formula; symmetry; system; theory; volume per atom [Å³ per atom]; measured
Rb2FeF5; P4/mmm; -; PET-OMat-S (machine-learned potential); 20; Rb2FeF5 (Pnma): volume = 16.48 Å³/atom (diffraction)
PbHgZnSe3; P3m1; -; DFT-PBEsol; 29; -
SbS2H; R3m; -; r²SCAN+D3(BJ); 16; -
FeCo5Ga6; Immm; -; PET-OMat-S (machine-learned potential); 12; -
ordered Cs0.5Na0.5Br; P4/nmm; (001)-plane biaxial strain: +0.75%; DFT-PBEsol; 38; -
Ca2MgAg4Zn3; P-4m2; -; DFT-PBEsol; 20; -
PbSn2Mg2Te5; I4mm; +1% uniaxial deformation along [110]; hybrid DFT (HSE06); 31; -
CaScAl6; P4/mmm; +3% biaxial strain in the (001) plane; DFT (r2SCAN); 19; -